Computed values

N12 gives Au substituting for Cu in stannite Cu2CdSnS4 (I-42m) (1 in 8) (remark: doubtful) a theoretical widest gap near the Fermi level of 0.425 eV. When undoped Cu2CdSnS4 (tetragonal, I-42m) is measured, the band gap is 1.39 eV.
HSE06 gives selenium replacing tellurium (SeTe) (site 5 of 5) in MgCd4Te5 (R3m) (1 of 20 replaced) a theoretical widest gap near the Fermi level of 1.643 eV and a theoretical gap between filled and empty levels of 1.643 eV.
r2SCAN+D3(BJ) gives Ga substituting for Sn in ZrTi2SnS8 (P2/m) (1 in 4) a theoretical widest gap near the Fermi level of 0.378 eV and a theoretical gap between filled and empty levels of 0.000 eV.
r2SCAN predicts that LuIn8As9 (R3m) (dopants far apart) has a theoretical widest gap near the Fermi level of 0.568 eV and a theoretical gap between filled and empty levels of 0.568 eV.
HSE06+D3(BJ) gives a neutral selenium vacancy (VSe) (site 2 of 3) in Sb6S2Se3Te4 (P1) (supercell size: 30 atoms) a theoretical widest gap near the Fermi level of 0.550 eV and a theoretical gap between filled and empty levels of 0.550 eV.
HSE06 gives Er substituting for Zr (4-fold site) in Zr3GeO8 (I-42m) (1 in 12) a theoretical widest gap near the Fermi level of 3.086 eV, a theoretical gap between filled and empty levels of 0.873 eV, a net spin moment of the cell of 4 μB and a largest spin moment on one atom of 3.386 μB.
HSE06 predicts that Na substituting for Zn in Cu2ZnGeTe4 (I-4) (1 in 4) has a theoretical widest gap near the Fermi level of 0.641 eV and a theoretical gap between filled and empty levels of 0.000 eV.
HSE06 predicts that the neutral gallium self-interstitial (Ga_i) in Ga4AlP3Sb2 (Cm) (supercell size: 30 atoms) has a theoretical widest gap near the Fermi level of 1.295 eV and a theoretical gap between filled and empty levels of 0.000 eV.
B1WC predicts that LaVO4 (P21/c) has a theoretical widest gap near the Fermi level of 4.993 eV and a theoretical gap between filled and empty levels of 4.993 eV. As measured, LaVO4 (P21/c) has a band gap of 3.5 eV (monoclinic monazite, powder).
r2SCAN predicts that indium replacing cadmium (InCd) (site 3 of 3) in MgCd3Te4 (Pm) (1 of 12 replaced) (remark: doubtful: the moment doesn't fit the electron count, so bands are partly filled on this k-mesh) has a theoretical widest gap near the Fermi level of 1.148 eV and a theoretical gap between filled and empty levels of 0.000 eV.
DD-RSH-CAM predicts that cadmium replacing aluminum (CdAl) (4-fold site) in theta-Al2O3 (1 of 16 replaced) has a theoretical widest gap near the Fermi level of 4.393 eV, a theoretical gap between filled and empty levels of 3.460 eV, a net spin moment of the cell of 1 μB and a largest spin moment on one atom of 0.762 μB. In experiments on undoped Al2O3 (θ, C2/m), the band gap is 7.4 eV.
HSEsol predicts that cadmium replacing indium (CdIn) (site 1 of 2) in In2AlAs3 (P63mc) (1 of 16 replaced) (remark: doubtful) has a theoretical widest gap near the Fermi level of 0.749 eV, a net spin moment of the cell of 0.000 μB and a largest spin moment on one atom of 0.000 μB.
HSE12 predicts that palladium replacing silicon (PdSi) (site 2 of 2) in FeSi2 (Cmce) (1 of 16 replaced) has a theoretical widest gap near the Fermi level of 0.936 eV and a theoretical gap between filled and empty levels of 0.936 eV. As measured, undoped FeSi2 (β, Cmce) has a band gap of 0.87 eV (pseudo-direct, approximate).
M06-SX gives ReO3-type ScF3 a theoretical widest gap near the Fermi level of 9.882 eV and a theoretical gap between filled and empty levels of 9.882 eV.
HSEsol gives a neutral Cd vacancy in a sheet of VCdI4 (36-atom cell) a theoretical widest gap near the Fermi level of 0.817 eV, a net spin moment of the cell of 16 μB and a largest spin moment on one atom of 2.816 μB.
DD-r2SCANH predicts that a neutral sulfur vacancy (VS) (next to 3 Co and 1 Mg) in MgZnCo4S8 (F-43m) (supercell size: 28 atoms) has a theoretical widest gap near the Fermi level of 0.963 eV and a theoretical gap between filled and empty levels of 0.963 eV.
HSE06 predicts that K substituting for Cs in CsRbAs3 (Fmmm) (1 in 6) has a theoretical widest gap near the Fermi level of 0.894 eV and a theoretical gap between filled and empty levels of 0.894 eV.
LDA gives rhombohedral InSe a theoretical widest gap near the Fermi level of 0.208 eV and a theoretical gap between filled and empty levels of 0.208 eV. When it is measured, the band gap is 1.26 eV (γ, single crystal, 300 K, direct).
RS-DDH predicts that calcium replacing strontium (Ca_Sr) (6-fold site) in palmierite-type Sr3V2O8 (1 of 12 replaced) has a theoretical widest gap near the Fermi level of 6.283 eV and a theoretical gap between filled and empty levels of 6.283 eV. In experiments on undoped Sr3V2O8 (rhombohedral, R-3m), the optical gap is 3.85 eV (fundamental absorption boundary, optical absorption).
PBEsol0 predicts that neutral antisite indium on the gallium sublattice (InGa) (site 6 of 6) in InGa6AlSb8 (P1) (supercell size: 32 atoms) has a theoretical widest gap near the Fermi level of 1.300 eV and a theoretical gap between filled and empty levels of 1.300 eV.
DD-PBE0 gives the neutral oxygen self-interstitial (O_i) in BaPbOsO6 (P312) (supercell size: 27 atoms) a theoretical widest gap near the Fermi level of 0.949 eV and a theoretical gap between filled and empty levels of 0.949 eV.
HISS predicts that cadmium replacing zinc (CdZn) in Zn2Sn2As3Sb (C2) (1 of 8 replaced) has a theoretical widest gap near the Fermi level of 0.824 eV and a theoretical gap between filled and empty levels of 0.824 eV.
r2SCAN+rVV10 gives RbMnI3 (P-1) a theoretical widest gap near the Fermi level of 3.168 eV and a theoretical gap between filled and empty levels of 3.168 eV.
RS-DDH predicts that neutral antisite indium on the gallium sublattice (InGa) (next to 2 P and 2 Sb) in InGa2P2Sb (Cm) (supercell size: 36 atoms) has a theoretical widest gap near the Fermi level of 0.986 eV and a theoretical gap between filled and empty levels of 0.986 eV.